DFT results

Crystal, Space group, System, Functional, Remark, Electron work function [eV], experiment
ThCr2Si2-type BaPd2As2, "I4/mmm, no. 139", "(100) surface plane, 6.7 Å slab", DFT-PBE, -, 3.67, -
nickel monogermanide, -, "(001)-oriented slab, t ≈ 9 Å, outermost Ge atoms replaced with Si", DFT-r2SCAN, -, 4.40, -
WMoGe2Si2, Cmmm, "(100) surface, 4.7 Å film", DFT-PBE, -, 4.62, -
ZnAuGe2, Pmn21, "(100) surface, 8.0 Å film", DFT (LDA), -, 4.83, -
orthorhombic ZrTaIr2Si2, "Pmn21, no. 31", "(100) surface plane, 5.8 Å slab", DFT-PBEsol, -, 4.63, -
HfTaS2Te2, P2/m, "sheet, 2 layers", PBE+D3(BJ), -, 4.65, -
orthorhombic HfPtSi2, "Pmn21, no. 31", "(010) surface plane, 17.1 Å slab", DFT-PBEsol, -, 3.80, -
monoclinic Mo4ReS10, "Cm, no. 8", "two-dimensional crystal, 1L", DFT-r2SCAN, -, 4.40, -
WTe2, Pmn21, "sheet, 2 layers", PBE+D3(BJ), -, 4.36, "WTe2 (Pmn21): work function 4.9 eV ((001) face, laser ARPES)"
tungsten monocarbide, -, "(11-20)-oriented slab, t ≈ 9 Å, outermost C atoms replaced with As", optB88-vdW, -, 5.06, -
orthorhombic HfTiSi2, "Pmc21, no. 26", "(010) surface plane, 15.3 Å slab", DFT-PBEsol, -, 3.98, -
Fe4Co, I4/mmm, "(001) surface, 14.1 Å film", r2SCAN+rVV10, -, 3.85, -
Ta2AsP, -, "(010)-oriented slab, ~8 Å slab cut parallel to {100} of the tetragonal parent structure, with Bi occupying the outermost As sites", rev-vdW-DF2, -, 4.62, -
rhombohedral AuInSn, "R-3m, no. 166", "(0001) surface plane, 22.9 Å slab", DFT-PBEsol, -, 4.24, -
vanadium(III) oxide chloride, -, "neutral vacancy on the vanadium sublattice (v_V) in a sheet, calculated in a cell of 24 atoms", DFT-r2SCAN, doubtful, 6.02, -
orthorhombic NiZnSn8, "C222, no. 21", "(100) surface plane, 12.9 Å slab", DFT-PBE, -, 4.11, -
tetragonal ferrous selenide, "P4/nmm, no. 129", "two-dimensional crystal, thickness of 3 layers", DFT-PBEsol, doubtful, 4.40, "FeSe (P4/nmm): work function 5.05 eV (on the (001) face, by laser photoemission, on a cleaved crystal)"
tetragonal MnFeTe2, "P-4m2, no. 115", "two-dimensional crystal, 1L", DFT (LDA), -, 4.51, -
TaMoS4, -, two-dimensional crystal, DFT-PBE, -, 5.98, -
tetragonal SrCa, "P4/mmm, no. 123", "(110) surface plane, 14.4 Å slab", DFT-HSE06, -, 2.59, -
tetragonal tungsten digermanide, "I4/mmm, no. 139", "(100) surface plane, 8.3 Å slab", DFT-PBE, -, 4.70, -
orthorhombic TiVSi4, "Amm2, no. 38", "(010) surface plane, 3.5 Å slab", DFT-PBEsol, -, 4.57, -
orthorhombic Pt2GeSi, "Pmma, no. 51", "(100) surface plane, 4.9 Å slab", vdW-DF-C09, -, 4.86, -
monoclinic Ir3Rh, "C2/m, no. 12", "(010) surface plane, 5.4 Å slab", DFT-PBEsol, -, 5.01, -
rhombohedral MnNiTe2, "R-3m, no. 166", "(11-20) surface plane, 5.7 Å slab", DFT-PBEsol, -, 4.26, -
RuCoGeSi, P21, "(001) surface, 14.1 Å film", DFT-PBEsol, -, 4.68, -
monoclinic W3Mo2Si10, "C2/m, no. 12", "(001) surface plane, 14.8 Å slab", DFT-PBE, -, 5.06, -
NbC, P63/mmc, "(10-10) surface, 9.6 Å film", DFT-PBE, -, 3.80, NbC (Fm-3m): work function 4.1 eV
orthorhombic NbWSi4, "Cmmm, no. 65", "(010) surface plane, 4.0 Å slab", r2SCAN+rVV10, -, 4.54, -
orthorhombic Pd2GeSi, "Pmn21, no. 31", "(100) surface plane, 3.5 Å slab", revPBE, -, 4.59, -
SiC, R-3m, "(11-20) surface, 4.6 Å film", DFT-PBE, -, 4.36, "SiC (phase not stated): work function 3.5 eV (effective Richardson value, thermionic emission)"
tetragonal LiSc2Ga2, "P4/mbm, no. 127", "(100) surface plane, 13.7 Å slab", DFT-PBE, -, 3.48, -